First-principles data

vdW-DF-cx gives triclinic NaYbP2S6 (space group P-1, No. 2) a net magnetization of 0.1 μB per atom.

BLYP gives CdI2-type CoBr2 (remark: it relaxed far from the starting structure; in its own antiferromagnetic order) a net magnetization of 0.0 μB per atom.

r2SCANh predicts that ilmenite CoTiO3 (remark: without LO-TO splitting) has a highest-frequency Γ mode without LO–TO splitting of 707 1/cm. When CoTiO3 (R-3) is measured, the highest zone-centre phonon is 693 cm⁻¹ (ilmenite, single crystal, 300 K, polarized Raman scattering).

DFT-HSE06 predicts that tetragonal scheelite BiVO4 (space group I41/a) (on the r2SCAN structure) has a calculated E_gap of 3.3 eV.

DFT (LDA) gives spinel ZnGa2O4 (remark: the highest polar mode's) a Γ-point TO mode frequency of 563 1/cm.

r2SCAN+D3 predicts that orthorhombic Cs2CdGe3S8 (space group P212121, No. 19) has a ΔHf of -0.8 eV atom⁻¹.

rVV10 predicts that CaZn2P2 (space group P-3m1) has a lattice parameter along the a axis of 4.055 Å and a lattice parameter c of 6.850 Å. Measurements on it find a = 4.038, c = 6.836 Å (trigonal P-3m1 Zintl phase, powder X-ray diffraction refinement).

r2SCAN+rVV10 gives fcc PdH a ΔHf of -0.1 eV atom⁻¹.